Crystal & Symmetry & Case & Theory & E$_{form}$ [eV per atom] & lab value \\
\hline
CrCl$_2$ (chromous chloride) & Pnnm, no. 58 & - & rVV10 & -1.11 & formation enthalpy -395.4 kJ/mol (orthorhombic, 298 K) \\
C15 ScIr$_2$ & - & - & r²SCAN & -0.81 & formation enthalpy -199 kJ/mol (by direct synthesis calorimetry) \\
Cs$_2$CuNbSe$_4$ & Fddd, no. 70 & - & revPBE+D3 & -0.85 & - \\
rutile-type ferrous fluoride & - & - & LDA & -1.95 & formation enthalpy -744 kJ/mol \\
half-Heusler LuPtBi & F$\bar{4}$3m, no. 216 & - & HSE06, corrected for spin-orbit coupling & -1.11 & - \\
CsCl-type thallous iodide & Pm$\bar{3}$m, no. 221 & - & B3LYP & -0.77 & TlI (Cmcm): formation enthalpy -123.8 kJ/mol, or -0.6416 eV/atom (298 K) \\
CaV$_2$O$_6$ (calcium metavanadate) & C2/m, no. 12 & - & vdW-DF3-opt2 & -2.78 & formation enthalpy -2329 kJ/mol (298 K, Kubaschewski's thermochemical tables) \\
Be2C & Fm-3m & on the r2SCAN structure & RPA & -0.37 & formation enthalpy -117.2 kJ/mol (298 K) \\